crystal, space group, case, observed, functional, remark, result
Ru2Si3, Pbcn, "nitrogen-on-silicon substitution (N_Si), crystallographic site 8d, x/a = 0.13, y/b = 0.4, z/c = 0.4", -, r2SCAN with HSE06 band edges, further charges may be stable, transition level ε(+/-) measured from the VBM 0.51 eV; transition level ε(+/-) measured down from the CBM 0.59 eV; transition level ε(-/3-) measured from the VBM 0.66 eV; transition level ε(-/3-) measured down from the CBM 0.44 eV
Sc2CrFe3, P63/mmc, "neutral Fe vacancy, Fe-rich", -, r²SCAN, -, defect formation energy 2.24 eV
(01-111) Y4N3 surface, R-3m, Y termination above N, -, r2SCAN+rVV10, -, E_vac − E_F 2.57 eV
(010) Sr2MnZrS5 surface, Cmc2_1, a half layer of S termination above MnS, -, r²SCAN, -, "Mn magnetic moment (topmost sites, within atomic spheres) 4.04 μB"
Cu2HgIn2S5, Cm, "copper vacancy defect (Vac_Cu), 2a site (0.19, 0, 0.19), most favorable growth conditions for the defect", -, r2SCAN with HSE06 band edges, -, energy of defect formation with the Fermi level at the gap centre 0.37 eV
AlAs, F-43m, "diffusion of arsenic-site antimony via arsenic vacancies, zinc-blende, -1 charge state", -, r²SCAN, -, migration barrier in all three dimensions 2.71 eV; highest solute-jump saddle-point energy E_sp 2.33 eV
(112) Ba3V2O7 surface, I4/mmm, BaO termination above 2 O, -, r2SCAN+U, -, position of filled surface states above the valence band edge 0.37 eV; direction-averaged surface stress (tensile positive) -1.0 N/m
4H-SiC, -, oxygen-on-carbon substitution next to an oxygen-on-carbon substitution (O_C–O_C), -, r²SCAN, -, transition level ε(2+/0) measured from the VBM 1.94 eV; transition level ε(0/-) measured from the VBM 2.58 eV
cuspidine (Ca4Si2O7F2), -, "fluorine vacancy defect (Vac_F), at (0.43, 0.51, 0.6) on a 4e lattice site", -, r2SCAN with HSE06 band edges, further charges may be stable, number of unpaired electrons in the +1 charge state 0.00; number of unpaired electrons in the 0 charge state 1; number of unpaired electrons in the -1 charge state 0.00
Cu2NiSiO5, C2/m, "(001) surface, ending in O over 2 Cu, from the bulk band edges", -, r2SCAN+U, -, E_vac − E_CBM 4.53 eV
(101) EuCu surface, Pnma, Eu termination above Eu and Cu, -, r²SCAN, -, E_vac − E_F 2.29 eV
nordenskiöldine (CaSn(BO3)2), -, aluminum-on-tin substitution (Al_Sn), -, HSE, further charges may be stable, transition level ε(0/-) measured from the VBM 0.97 eV; transition level ε(0/-) measured down from the CBM 4.91 eV
BaCuSF, P4/nmm, "(102) surface, ending in CuF over Ba, from the bulk band edges", -, r²SCAN, -, E_vac − E_CBM 1.39 eV
KHfS2F, P2_1/m, barium-on-potassium substitution (Ba_K), -, r2SCAN with HSE06 band edges, -, transition level ε(+/0) measured from the VBM 2.67 eV; transition level ε(+/0) measured down from the CBM 0.08 eV
(001) CdSnSbAs surface, Cc, CdSn termination above SbAs, -, r2SCAN+rVV10, -, E_vac − E_F 4.26 eV
HoB6, Pm-3m, "(110) surface, ending in half a plane of HoB2 over 2 B", -, r²SCAN, -, outward shift δz of outer Ho atoms with respect to mid-slab -0.43 angstrom; outward shift δz of outer B atoms with respect to mid-slab -0.03 angstrom
CuB2S4O16, P-1, -, "volume = 11.75 Å³/atom (300 K, diffraction)", r²SCAN, -, atomic volume 11.9 Å³/atom
MnFe4Si3, Amm2, "(100) surface, ending in half a plane of Fe over Fe3Si3", -, r²SCAN, -, E_vac − E_F 4.01 eV
SiGe, -, "P_i diffusion, ordered zinc-blende, +1 charge state", -, RPA+ on HSE06's orbitals, -, migration energy for three-dimensional diffusion 0.46 eV
Mg2ZnN2, I4/mmm, carbon-on-nitrogen substitution (C_N), -, r2SCAN with HSE06 band edges, -, luminescence band width at room temperature for capture of a hole by the defect with charge -1 0.34 eV
wurtzite AlN, P63mc, Ca on Al's site next to Li on Al's site, -, HSE, the host may rearrange around Ca_Al–Li_Al(+2); the host may rearrange around Ca_Al–Li_Al(+1), transition level ε(2+/+) measured from the VBM 0.10 eV; transition level ε(2+/+) measured down from the CBM 5.50 eV
ZnTe, -, "B_i diffusion, zinc-blende, +1 charge state", -, RPA+ on HSE06's orbitals, "In earlier runs, with structures that HSE06 relaxed itself, its barrier was 0.99 eV, so r2SCAN's may not suit this or the later methods; this method missed its lab check", migration energy for three-dimensional diffusion 0.68 eV
(10-10) La3YAl8 surface, P3m1, LaYAl termination above 2 Al, -, r²SCAN, -, E_vac − E_F 3.01 eV
Cu2MoS4, P-42m, V on Cu's site, -, r2SCAN+rVV10 with HSE06 band edges, further charges may be stable, transition level ε(+/0) measured from the VBM 0.48 eV; transition level ε(+/0) measured down from the CBM 1.34 eV; transition level ε(0/-) measured from the VBM 1.81 eV; transition level ε(0/-) measured down from the CBM 0.02 eV